First-principles data

## SiO2 in C2/c
HSE06@PBE results
computed Eg: 7.42 eV
expt.: SiO2 (P3221): optical gap = 8.5 eV (the onset of absorption, not the exciton's peak, at 80 K, by optical absorption, on a single crystal)